Ni5LiCs4S8 in Cm, no. 8, widely separated impurity pair by r2SCAN meta-GGA (remark: doubtful) → net magnetic moment of the simulation cell (spin only) 1.977 μB
clinopyroxene MgGeO3 by HSE06 hybrid DFT → calculated largest energy gap near the Fermi level 4.590 eV, calculated E_gap (HOMO-LUMO) 4.590 eV [experiment: MgGeO3 (Pbca): optical gap = 5.68 eV (polycrystal, 295 K, diffuse reflectance)]
CuNb2CS2 in P3m1, no. 156, (11-20) slab, 8.3 Å thick by DFT-LDA → electronic DOS in a window of about ±0.2 eV centered on the Fermi energy 0.410 states/eV per atom
MgBaNa2P2O8 in P-3, no. 147, N on the O site (5-fold site), 1 out of 24 by N12-SX → calculated largest energy gap near the Fermi level 4.039 eV, calculated E_gap (HOMO-LUMO) 1.920 eV, net magnetic moment of the simulation cell (spin only) 1 μB, maximum local spin moment 0.573 μB
Al3Ga3Sb2PAs3 in Cm, no. 8, (010) slab, 12.3 Å thick by HSE06 hybrid DFT → electron affinity 3.9 eV
Co7Ti4Ge6 in Im-3m, no. 229, Sn on the Co site (6-fold site), 1 out of 14 by DFT-LDA (remark: doubtful) → net magnetic moment of the simulation cell (spin only) 0.025 μB
Rh6VMg5 in Cmmm, no. 65, (010) slab, 12.9 Å thick by r2SCAN meta-GGA → surface energy per unit area 1.5 J m⁻²
MnTaB4 in P6/mmm, no. 191, neutral vacant B site, supercell size: 48 atoms by r2SCAN+rVV10 (remark: doubtful) → net magnetic moment of the simulation cell (spin only) 1.085 μB
Si6GeSn5 in Cm, no. 8, neutral vacant Si site (site 4 of 6), supercell size: 36 atoms by r2SCAN meta-GGA → average outward displacement of the defect's nearest neighbors -0.470 Å, largest host-atom relaxation distance 1.922 Å
InNi2Zr2 in Cmmm, no. 65, (110) slab, 3.8 Å thick by r2SCAN meta-GGA → surface energy per unit area 2.0 J m⁻²
RhAl3S6 in R-3, (11-20) surface, 12.0 Å film by HSE06 hybrid DFT → ionization energy 7.0 eV
CdSc26N27 in Fm-3m, no. 225 by GGA-PBEsol → electronic DOS in a window of about ±0.4 eV centered on the Fermi energy 0.133 states/eV per atom
Mg2Zn4S5Se in Cm, neutral Zn-on-Mg antisite (site 2 of 2), 36-atom cell by HSE06 hybrid DFT → average outward displacement of the defect's nearest neighbors -0.071 Å, largest host-atom relaxation distance 0.072 Å
Sc2N in P63mc, no. 186, (11-20) slab, 4.8 Å thick by r2SCAN meta-GGA → mean NN distance 2.069 Å, film thickness (nucleus to nucleus) 3.263 Å, shortest nearest-neighbor distance 2.013 Å
Sn2Zn3Au2 in P63/mmc, no. 194, Cu on the Au site (11-fold site), 1 out of 12 by r2SCAN meta-GGA → cell length a 4.466 Å, c-axis lattice parameter 15.87 Å, average distance from the dopant site to its 11 nearest neighbors 2.702 Å, relative variation of the volume per atom -1.125 %
NiRb2Br4Cl2 in I4/mmm, no. 139, (101) slab, 11.6 Å thick by SG4 → ionization energy 5.7 eV
Ca2SrAs2 in P-3m1, no. 164, Mg on the Ca site, 1 out of 12 by GGA-PBEsol → calculated largest energy gap near the Fermi level 1.427 eV, calculated E_gap (HOMO-LUMO) 1.427 eV
Pd2V in Immm, no. 71, (100) slab, 6.7 Å thick by HLE17 → magnetic moment per atom 1.0 μB/atom
Cu6Pt5PdNi2Co2 in P1, no. 1 by HSE06 hybrid DFT (remark: doubtful: it includes the strain energy of another functional's geometry) → energy relative to the composition-weighted average of Co2Ni3Pt5Cu6 and Co2Pd3Pt5Cu6 in their P1 forms 4.479 meV/atom
CaY6Se8 in Fm-3m, neutral Ca vacancy, 60-atom cell by HSE06 hybrid DFT (remark: doubtful) → electronic DOS in a window of about ±0.4 eV centered on the Fermi energy 0.340 states/eV per atom
MoSi3C4 in Pmm2, no. 25 by BEEF-vdW → electronic DOS in a window of about ±0.4 eV centered on the Fermi energy 0.302 states/eV per atom
NiRuW2 in I4/mmm, no. 139, (100) slab, 7.6 Å thick by r2SCAN meta-GGA → surface energy per unit area 3.4 J m⁻²
MgSrGe3 in Cmcm, no. 63, (001) slab, 8.1 Å thick by DFT-LDA → electronic DOS in a window of about ±0.2 eV centered on the Fermi energy 0.328 states/eV per atom
CdPb5S6 in P-3m1, no. 164, (10-10) slab, 10.7 Å thick by HSE06 hybrid DFT → ionization energy 5.2 eV
Ga4Ag6Ca in P-6m2, no. 187, Sn on the Ga site (9-fold site), 1 out of 12 by GGA-PBEsol → electronic DOS in a window of about ±0.4 eV centered on the Fermi energy 0.354 states/eV per atom
Nb3Si5C8 in P3m1, N substituting for C (site 4 of 8), 4.17% N by r2SCAN meta-GGA → electronic DOS in a window of about ±0.4 eV centered on the Fermi energy 0.365 states/eV per atom
Al5Ni3PtRu in P4mm, no. 99 by GGA-PBEsol → electronic DOS in a window of about ±0.2 eV centered on the Fermi energy 0.416 states/eV per atom, modulus of rigidity (Hill average) 79.10 GPa, Hill Young's modulus EH 207.9 GPa, elastic stiffness c11 238.9 GPa, elastic stiffness c12 161.2 GPa, elastic stiffness c13 154.9 GPa
Mg2Zn3S5 in I-4m2, (100) surface, 3.9 Å film by HSE06 hybrid DFT → surface energy per unit area 0.4 J m⁻²
Mo2SSeTe2, neutral vacant Te site (site 2 of 2) in a sheet, supercell size: 36 atoms by TASK (remark: doubtful) → electron affinity 4.1 eV
Zn5AgPt4 in P4/mmm, no. 123, (101) slab, 8.4 Å thick by MS-PBEl → calculated band gap 0.0 eV
VScO4 in C2/c, no. 15, Bi on the vanadium site, 1 out of 4 by optPBE-vdW → energy of substitution 6.4 eV
PdCoO3 in R-3, no. 148, neutral vacant O site, vs. pure elements, 40 atoms/cell by GGA-PBEsol → formation energy 1.9 eV